DFT results

Calculations on Sr2CuGaO3S in No. 129 with GGA-PBEsol yield an average volume per atom of 14.4 Å^3/atom. With PET-OMat-S (machine-learned potential), we obtain for the hafnium gold sulfide Hf4AuS8 in No. 216 an average volume per atom of 22.5 Å^3/atom. Calculations on BeNaAgSiSe4 in No. 82 with r²SCAN yield an average volume per atom of 23.0 Å^3/atom. Calculations on Ge3C2 in No. 44 with GGA-PBEsol yield an average volume per atom of 13.6 Å^3/atom. With PET-MAD-S 1.6 (machine-learned potential), we obtain for the Ir-Al compound Ir7Al in No. 71 an average volume per atom of 14.1 Å^3/atom. With r²SCAN, we obtain for Zr2Ni2Au in P4/mbm an average volume per atom of 16.2 Å^3/atom. With MACE-MPA-0 (machine-learned potential), we obtain for the W-Ru-Cu-Ni compound WRuCuNi in No. 47 an average volume per atom of 13.1 Å^3/atom. With MACE-MPA-0 (machine-learned potential), we obtain for the praseodymium scandium platinum germanide PrScPt2Ge2 in No. 12 an average volume per atom of 20.0 Å^3/atom. With r2SCAN+D3(BJ), we obtain for the zirconium titanium telluride ZrTiTe4 in No. 12 an average volume per atom of 28.9 Å^3/atom. With GGA-PBEsol, we obtain for the Sc-Zn-Sn compound Sc2Zn2Sn in No. 127 an average volume per atom of 19.0 Å^3/atom. With PET-MAD-S 1.6 (machine-learned potential), we obtain for the titanium bismuth antimonide Ti2BiSb in No. 4 an average volume per atom of 20.8 Å^3/atom. Calculations on the Pt-Ni-Ag compound Pt4NiAg in No. 123 with EAM (force field) yield an average volume per atom of 14.4 Å^3/atom. With HSE06, we obtain for Be4ZnCd3S2Te6 in No. 42 an average volume per atom of 25.2 Å^3/atom. With r²SCAN, we obtain for the Zn-Pd compound Zn3Pd5 in No. 65 an average volume per atom of 14.3 Å^3/atom. Calculations on the gold silver antimonide Au2Ag6Sb in No. 71 with GGA-PBEsol yield an average volume per atom of 17.6 Å^3/atom. With GGA-PBEsol, we obtain for Pb2Ge8SeS3Te6 in No. 8 an average volume per atom of 24.9 Å^3/atom. With PET-OMat-S (machine-learned potential), we obtain for Y4Ni3Ga in Pmm2 an average volume per atom of 21.0 Å^3/atom. Calculations on the Au-Ag compound Au2Ag3 in No. 71 with GGA-PBEsol yield an average volume per atom of 16.7 Å^3/atom. Calculations on the Li-Al-Cu compound LiAlCu6 in No. 123 with r²SCAN yield an average volume per atom of 11.9 Å^3/atom. Calculations on Hg4SeSTe2 in No. 5 with GGA-PBEsol yield an average volume per atom of 30.7 Å^3/atom. Calculations on the Ta-Fe-Ir compound Ta3FeIr4 in No. 65 with r²SCAN yield an average volume per atom of 15.4 Å^3/atom. With r2SCAN+SOC, we obtain for the Ta-Ti-Cu compound Ta3TiCu3 in No. 187 an average volume per atom of 15.0 Å^3/atom. Calculations on Cd4Se3S in No. 215 with PET-MAD-S 1.6+D3(BJ) (machine-learned potential) yield an average volume per atom of 27.5 Å^3/atom. With SevenNet-0 (machine-learned potential), we obtain for the actinium zinc vanadium nitride AcZn2VN4 in No. 121 an average volume per atom of 13.3 Å^3/atom. Calculations on Li3TaNb2Co3Al3 in Cc with PET-OMat-S (machine-learned potential) yield an average volume per atom of 13.6 Å^3/atom. With GGA-PBEsol, we obtain for RhNi2Te6 in P-31m an average volume per atom of 22.4 Å^3/atom. When Zr2Ni7 (C2/m) is measured, the volume is 12.76 Å³/atom (diffraction). Calculations on Zr2Ni7 in C2/m with EAM (force field) yield an average volume per atom of 12.4 Å^3/atom. Calculations on the silver gold tin antimonide Ag4AuSnSb2 in No. 115 with r²SCAN yield an average volume per atom of 20.7 Å^3/atom. With r²SCAN, we obtain for Mg2Hg2SeTe3 in Cm an average volume per atom of 33.0 Å^3/atom. Calculations on the Ba-Mg-Al compound BaMgAl in No. 129 with PET-OMAD-S (machine-learned potential) yield an average volume per atom of 31.2 Å^3/atom. With GGA-PBEsol, we obtain for MgCuHfO4 in Imma an average volume per atom of 11.5 Å^3/atom. With rev-vdW-DF2, we obtain for Rb2SnBr2Cl4 in I4/mmm an average volume per atom of 30.6 Å^3/atom.